- AgPdS2O8 (space group C2/m), at 300 K: r²SCAN lattice thermal conductivity along the a axis 1.3 W/mK, κL,b 3.0 W/mK, κph ∥ c 1.1 W/mK
- SnSbO4 (space group Cmmm), at 600 K: r²SCAN κL 3.9 W/mK, kL (no isotope scattering) 3.9 W/mK, lattice thermal conductivity at a crystallite size of 100 nm 3.3 W/mK, thermal diffusivity α (lattice only) 1.3 mm²/s, heat-capacity-weighted relative anharmonic linewidth (% of phonon frequency) 6.2, cubic anharmonic force as a percentage of the harmonic force at classical thermal displacements 20
- holmium gallium garnet (Ho3Ga5O12), at 300 K: r²SCAN κL 6.6 W/mK, lattice thermal conductivity at a crystallite size of 100 nm 3.2 W/mK, thermal diffusivity α (lattice only) 2.4 mm²/s [lab value: thermal conductivity 6.5 W/(m K) (300 K)]
- Dy2CoS2O14Te2 (space group P-1), at 300 K: r2SCAN+U lattice thermal conductivity along the a axis 2.7 W/mK, κL,b 1.9 W/mK, κph ∥ c 1.9 W/mK
- Nd2Cu(SO4)2(TeO3)2 (space group P-1), at 600 K: r²SCAN κL 1.4 W/mK, kL (no isotope scattering) 1.4 W/mK, lattice thermal conductivity at a crystallite size of 100 nm 1.3 W/mK, thermal diffusivity α (lattice only) 0.54 mm²/s, heat-capacity-weighted relative anharmonic linewidth (% of phonon frequency) 4.2
- CaGe(SO4)3 (space group R3c), at 300 K: r²SCAN lattice thermal conductivity along the a axis 1.8 W/mK, κL,b 1.8 W/mK, κph ∥ c 2.2 W/mK
- beta-magnesium molybdate (space group C2/m), at 300 K: r²SCAN lattice thermal conductivity along the a axis 2.4 W/mK, κL,b 2.0 W/mK, κph ∥ c 2.3 W/mK
- Pt(NO3)2 (platinum(II) nitrate) (space group P21/c), at 300 K: r2SCAN+rVV10 κL 4.1 W/mK, kL (no isotope scattering) 4.1 W/mK, lattice thermal conductivity at a crystallite size of 100 nm 3.0 W/mK, thermal diffusivity α (lattice only) 2.0 mm²/s, heat-capacity-weighted relative anharmonic linewidth (% of phonon frequency) 1.5